With MACE-MPA-0 (machine-learned potential), we obtain for VSe (P63/mmc) (+2% uniaxial strain along [0001], other dimensions held) (remark: not the ground state; without LO-TO splitting) a top zone-centre optical mode of 197 cm⁻¹.
Calculations on Al1 La1 Zn1 (Imm2) (-1% biaxial strain in the (001) plane) with DFT-r2SCAN (remark: without LO-TO splitting) yield a top zone-centre optical mode of 270 cm⁻¹.
Calculations on Br4 I2 Rb2 Te1 (C2/m) with PET-OMAD-S+D3(BJ) (machine-learned potential) (remark: without LO-TO splitting) yield a top zone-centre optical mode of 199 cm⁻¹.
Calculations on ZnTe (F-43m) (-1.6% uniaxial strain along [111]) with DFT-r2SCAN (remark: without LO-TO splitting) yield a top zone-centre optical mode of 181 cm⁻¹. In the lab, unstrained ZnTe (zinc blende, F-43m) shows a highest zone-centre phonon of 177 cm⁻¹ (single crystal, 300 K, off-resonance Raman).